We ran rVV10 on Se₂V₃ in I4/mmm and found that its density of states N(E) averaged over approximately E_F ± 0.2 eV is 0.702 states/eV per atom, its Voigt–Reuss–Hill shear modulus is 33.92 GPa, its polycrystalline Young's modulus (Hill) is 87.49 GPa, its elastic modulus C11 is 237.0 GPa, its elastic modulus C12 is 73.09 GPa and its elastic modulus C13 is 17.28 GPa.
When KSnH in Ama2 (-3% biaxial strain in the (001) plane, other dimensions held) is calculated with HSE06 (remark: without LO-TO splitting), the maximum zone-center phonon frequency (no LO-TO splitting) is 1566 cm⁻¹.
We ran r²SCAN on Ba₂O₆RhTa in Fm3̄m (remark: doubtful) and found that its electron effective mass m* is 0.44 m0.
When Al₂NP in R3m is calculated with LDA, the calculated VBM–CBM gap is 0.0 eV.
When Al₂As₄BGa in Pmm2 is calculated with PET-OMAD-S (machine-learned potential), the Voigt–Reuss–Hill shear modulus is 45.36 GPa, the polycrystalline Young's modulus (Hill) is 113.7 GPa, the frequency of the highest optical mode at Γ in the computed cell is 576.1 cm⁻¹, the Poisson's ratio (Voigt–Reuss–Hill average) is 0.253, the Vickers hardness (empirical model) is 6.850 GPa and the polycrystalline P-wave velocity is 5.558 km/s.
We ran PBEsol on Cd₄MgSe₃Te₂ in P1 (in the unit cell of MgZn₄Te₂Se₃) and found that its nearest-neighbor distance averaged over all atoms is 2.491 Å and its ⟨d_NN⟩ (Cd site, 4-fold coordination) is 2.567 Å.
When Sc₃Si₅ in P6̄2m is calculated with MACE-MPA-0 (machine-learned potential) (remark: without LO-TO splitting), the maximum zone-center phonon frequency (no LO-TO splitting) is 365 cm⁻¹.
We ran r²SCAN on alpha-cristobalite GeO₂ in P4₁2₁2 ([100] axis strained uniaxially by +2.25%) and found that its c lattice constant is 7.078 Å, its volumetric mass density is 3.869 g/cm³, its nearest-neighbor distance averaged over all atoms is 1.744 Å, its shortest O nearest-neighbour distance is 1.743 Å, its distance from O to its farthest first-shell neighbor is 1.746 Å and its avg. transverse strain ε_T is -0.262 %. In experiments on unstrained GeO2 (amorphous), the density is 3600 kg/m³, or 3.6 g/cm³. In experiments on unstrained GeO2 (α-cristobalite type, P41212), a = 4.99, c = 7.06 Å.
We ran HSE06+D3 on CS14 in R-3m and found that its volume is 28 Å^3/atom. As measured, it has a volume of 25.30 Å³/atom (diffraction).
When Fe₂Ga₃ in P3̄m1 is calculated with r²SCAN, the volume is 15 Å^3/atom.
We ran HSE06 on Co₄Ni in Immm (under biaxial strain of +2.4% in the (100) plane) and found that its total magnetic moment per atom is 1.8 μB per atom.
When Al₂As₄GaIn₃P₂ in P1 is calculated with r²SCAN, the volume is 25 Å^3/atom.